When Cr7Mg16PN24 (#6) is calculated with harmonic phonons (r2SCAN, with PBEsol+U's Born charges), the r2SCAN frequency of the lowest optical mode at Γ (negative values denote imaginary frequencies) is 117 cm⁻¹, the r2SCAN maximum zone-center phonon frequency without the nonanalytic correction is 947 cm⁻¹, the lowest cell-doubling phonon frequency (r2SCAN, negative if imaginary) is 69 cm⁻¹, the largest imaginary phonon frequency (r2SCAN, given as negative, 0 if none) is 0 cm⁻¹, the r²SCAN maximum phonon frequency ω_max is 959 cm⁻¹ and the first moment of the normalized r2SCAN phonon density of states is 436 cm⁻¹.
When Hf3Ni4Ge2Si2 (Immm) is calculated with r2SCAN meta-GGA, the density is 10.26 g/cm3, the E_compound − E_competing phases is 54 meV per atom, the cohesive energy per atom is 5.73 eV per atom and the Fermi-level density of states is 0.35 per eV per atom.
When a Ta(Ti) center in Ti7Zr5O24 (#7) is calculated with the study of a defect (r2SCAN, against HSE06's band edges, with one trapped carrier's self-interaction removed), the defect formation energy (DFE) with E_F at the center of the band gap, under defect-favoring growth conditions is -1.14 eV.
When the (101) surface of Zr4NiZn (I422) (no spin) is calculated with r2SCAN meta-GGA, the specific surface energy is 1.71 J/m².
When CsKCl2O8 (#166) is calculated with an optimally tuned hybrid (PBE-based, with a spin-orbit correction), the computed E_g^dir − E_g (optimally tuned hybrid) is 0.00 eV.
We ran r2SCAN meta-GGA on NiMg2Sc2 (#139) and found that its bulk modulus B_0 is 60 GPa.
We ran HSE06 hybrid DFT on Bi2(SeO3)3 (Pnma) and found that its computed minimum vertical gap between the valence and conduction bands is 4.73 eV and its computed electronic band gap E_g with SOC included is 4.14 eV.
We ran r2SCAN+rVV10 on ZnK2Se2 (#72) and found that its net spin moment is 0.00 μB per atom.
When Y5SiTe4 (#87) is calculated with r2SCAN+rVV10, the average volume per atom is 28.3 Å³/atom.
When PtK2As2 (#63) is calculated with r2SCAN meta-GGA, the average volume per atom is 28.1 Å³/atom.
Experimentally, Al5C3N (alloy, P63/mmc) has a band gap of 2.2 eV. When Al5C3N (#186) is calculated with r2SCAN meta-GGA, the computed energy gap is 1.13 eV.
We ran r2SCAN meta-GGA on the (1 0 0) surface of PbMo2O11Se2 (#2) and found that its ionization potential (IP) is 7.41 eV.
We ran r2SCAN+rVV10 on In15ReSe16S8 (P1) and found that its G-modulus is 8 GPa and its elastic modulus is 22 GPa.
We ran r2SCAN meta-GGA on a C(i) center in niobium sesquioxide (#15) and found that its V(host + one C atom) − V(host) is 8.8 Å3 and its M_tot(host cell + one C atom) − M_tot(host cell) is 0.00 μ_B.
When a dilute Pt impurity in PtTi16Si31 (#5) is calculated with r2SCAN meta-GGA (remark: with the Pt on Ti), the dopant solution energy is -0.37 eV, the dopant solution enthalpy ΔH_sol at the solid solubility limit is 1.24 eV, the volume change per dopant atom is -1.4 Å3 and the binding energy of the impurity-vacancy pair is 0.92 eV.
When AlPt3Fe2 (#65) is calculated with r2SCAN meta-GGA, the G-modulus is 92 GPa and the elastic modulus is 241 GPa.
We ran HSE06 with spin-orbit coupling where it matters, over all directions on wulfenite (lead(II) molybdate) and found that its electron effective mass is 1.11 m0.
When CoAg2O5 (#15) is calculated with r2SCAN meta-GGA, the bulk modulus B_0 is 111 GPa.
We ran r2SCAN meta-GGA on Ni3Ti2Si (#194) and found that its largest site-resolved magnetic moment is 0.57 μ_B, its magnetization is 0.26 T, its magnitude of the spin polarization at the Fermi level is 42 % and its energy of the lowest non-ferromagnetic order relative to the ferromagnetic state is 5 meV per magnetic atom.
We ran G0W0 with the Bethe-Salpeter equation (from r2SCAN) on lithium beryllium silicate (#7) (remark: estimated for the indirect exciton, with the direct one at 8.94 eV) and found that its computed optical gap E_opt from G_0W_0 plus the Bethe-Salpeter equation is 8.64 eV.
When Mg2EuAs2 (#164) is calculated with r2SCAN meta-GGA (remark: the magnetic order is undecided), the net spin moment is 1.40 μB per atom.
We ran HSE06 hybrid DFT on Ca6N3HI2 (#164) and found that its computed energy gap is 3.12 eV.
When In3CuZr5 (#189) is calculated with DFT (PBEsol), the net spin moment is 0.00 μB per atom.
We ran r2SCAN meta-GGA on ZnZr3N (#63) and found that its net spin moment is 0.00 μB per atom.